Calculated properties

crystal; space group; method; result; expt.
SnReS2Se2; P3m1; DFT-PBE; "mean density of states in a window of roughly ±0.2 eV centred on EF 0.379 states/eV per atom; spin polarisation near the Fermi level 57.95 %; maximum local spin moment 0.793 Bohr magnetons"; -
alpha-quartz GeO2; P3221; DFT-PBE; mean atomic volume 14.4 Å^3/atom; volume = 13.54 Å³/atom (298 K, diffraction)